Relaxed structures from a DFT study of GaAs (F-43m) with Ca on 6.25% of the Ga sites (1.4×10²¹ cm⁻³); periodic array of neutral dopants, at the undoped r2SCAN lattice

They can include metastable forms, forms that only their symmetry keeps from distorting, and reference structures, such as a clean host or a free molecule. Many lattices were held, and may come from another functional.

A doped cell (CaGa15As16), relaxed in r2SCAN on the undoped crystal's lattice:
{"group": "I-43m", "cell": {"a": 11.336}, "sites": [["As", "8c", 0.1392, 0.1392, 0.1392], ["As", "24g", 0.1225, 0.1225, 0.6259], ["Ca", "2a", 0, 0, 0], ["Ga", "6b", 0, 0, 0.5], ["Ga", "24g", 0.002, 0.2535, 0.2535]]}
